Computed values

compound, space group, case, theory, remark, result, measured
MnFeGaAs, P21, "biaxially strained by +2.25% in the (010) plane, cell otherwise fixed", PBE, -, D(E) averaged from about 0.2 eV below to about 0.2 eV above EF 0.656 states/eV per atom; spin polarisation in the vicinity of the Fermi level -53.98 %; maximum spin magnetic moment on a single atom 1.993 μ_B, -
manganese selenide (MnSe), R-3m, -, PBEsol, -, atomic volume 18.6 A^3/atom, MnSe (P63mc): volume = 24.70 Å³/atom (diffraction)
CsAuC2N2, R-3, -, SevenNet-0 (machine-learned potential), -, shear modulus (VRH average) 4.49 GPa; isotropic Young's modulus in the Voigt–Reuss–Hill (VRH) scheme 11.94 GPa; single-crystal elastic constant C11 17.23 GPa; single-crystal elastic constant C12 6.84 GPa; single-crystal elastic constant C13 8.56 GPa; single-crystal elastic constant C33 25.94 GPa, -
Sn3Si4C5Ge2, Cm, -, PBEsol, -, unit cell dimension a 13.25 Å; length of lattice vector b 3.169 Å; lattice constant c 10.06 Å; mass density 5.301 g/cm³; average nearest-neighbor distance 2.038 Å; conventional unit cell angle β 92.00 degrees, -
zinc-blende GaP, F-43m, +1.5% shear strain between [110] and [001], PBEsol, -, average nearest-neighbor distance 2.346 Å; shortest bond length from Ga to its first coordination sphere 2.346 Å; longest Ga–neighbour distance in the first coordination sphere 2.361 Å, -
Mg2CdIn2SiO8, Cm, -1.6% biaxial strain in the (001) plane, PET-OMAD-S (machine-learned potential), -, atomic volume 11.8 A^3/atom, -
rock-salt LaAs, Fm-3m, at 2 GPa, r²SCAN, without LO-TO splitting, highest phonon wavenumber at q = 0 (without LO–TO splitting) 129 cm⁻¹, -
Ag2SeBr6, Fm-3m, -, PBE+D3(BJ), -, atomic volume 27.7 A^3/atom, -
SnSSe, P-3m1, -, GW (G₀W₀@PBEsol), -, "calculated direct gap Eg,dir 1.660 eV", -
Sr3Nb2ZrO9, P-3m1, -, SevenNet-l3i5 (machine-learned potential), -, atomic volume 14.0 A^3/atom, -
Hf2V2N3, R3m, -, MACE-MPA-0 (machine-learned potential), -, atomic volume 11.3 A^3/atom, -
CdGeSi2O7, C2, -, HSE06@PBE, -, "calculated direct gap Eg,dir 5.088 eV", -
Ba3ZrRuSnO9, Amm2, -, SevenNet-l3i5 (machine-learned potential), -, E_form -2.37 eV per atom, -
Zn3SeTe2, P-3m1, -, LDA, -, D(E) averaged from about 0.2 eV below to about 0.2 eV above EF 0.417 states/eV per atom, -
DyCoGe, Pnma, -, PBE, -, atomic volume 17.5 A^3/atom, -
BiSb3Se6, -, atomically thin sheet, HSE06, doubtful, electron affinity χ 3.83 eV, -
YScAlN3, P3m1, -, PBEsol, -, single-crystal elastic constant C33 428.9 GPa; single-crystal elastic constant C44 124.6 GPa, -
Zr3CN, R3c, (0001) plane strained biaxially by +3%, LDA (VWN), -, calculated electronic band gap 0.00 eV, -
silicon-XII, -, -, PET-OMAD-S (machine-learned potential), -, atomic volume 17.6 A^3/atom, "Si (Fd-3m): volume = 20.02 Å³/atom (300 K, diffraction)"
HgCdSeTe, P3m1, on the lattice of HgZnSeTe, MACE-MPA-0 (machine-learned potential), without LO-TO splitting, highest phonon wavenumber at q = 0 (without LO–TO splitting) 169 cm⁻¹, -
Ni2Al, P-3m1, "biaxially strained by +2% in the (11-20) plane, cell otherwise fixed", LDA, -, D(E) averaged from about 0.2 eV below to about 0.2 eV above EF 0.533 states/eV per atom; strain energy Es 11.96 meV atom⁻¹; mean biaxial stress (tension positive) 8.520 GPa, -
Au2Nb3S6Te, P-62m, -, r2SCAN+rVV10, -, D(E) averaged from about 0.4 eV below to about 0.4 eV above EF 0.382 states/eV per atom, -
SrCu2O2, I41/amd, "+1.6% biaxial strain in the (001) plane, other dimensions held", PBE, -, static dielectric constant 19.2, -
Co2NiAl6, P-3m1, lattice fixed to that of Co2NiSi6, LDA, -, average nearest-neighbor distance 2.292 Å; first-shell ⟨d⟩ at the Al site 2.411 Å, -
palladium(II) selenide (PdSe), P63/mmc, -, PBE, -, E_form -0.27 eV per atom, -
ReO3-type tungsten(VI) oxide, -, (001) plane strained biaxially by +0.5%, AM05, -, strain energy Es 1.276 meV atom⁻¹; mean biaxial stress (tension positive) 3.362 GPa, -
Au5HI4, I4/mmm, -, r2SCAN+D3(BJ), -, lowest zone-center optical phonon frequency (negative if imaginary) -652.4 cm⁻¹, -
In5GaBi6, P-4m2, -, PBEsol, -, E_form -0.01 eV per atom, -
molybdenum ditelluride (MoTe2), -, atomically thin sheet, LDA, doubtful, D(E) averaged from about 0.2 eV below to about 0.2 eV above EF 0.217 states/eV per atom, -
BaSrMo2O6, P4/mmm, -, PW91, doubtful, D(E) averaged from about 0.2 eV below to about 0.2 eV above EF 0.358 states/eV per atom, -
R8 germanium, -, -, GFN1-xTB (tight binding), -, D(E) averaged from about 0.2 eV below to about 0.2 eV above EF 0.089 states/eV per atom; shear modulus (VRH average) 34.15 GPa; isotropic Young's modulus in the Voigt–Reuss–Hill (VRH) scheme 86.07 GPa; relative energy vs. the P63/mmc polymorph 148.7 meV atom⁻¹; ν (Hill average) 0.260; Vickers hardness (empirical model) 5.157 GPa, "Ge (Fd-3m): shear modulus = 56.46 GPa, Young's modulus = 130 GPa; Ge (cubic, Fd-3m): Poisson's ratio = 0.278; Ge (diamond, Fd-3m): Vickers hardness = 780 kgf/mm²"
cubic perovskite rubidium manganese fluoride, Pm-3m, under uniaxial strain of +3% in the [110] direction, CHGNet 0.3.0 (machine-learned potential), -, atomic volume 16.0 A^3/atom, -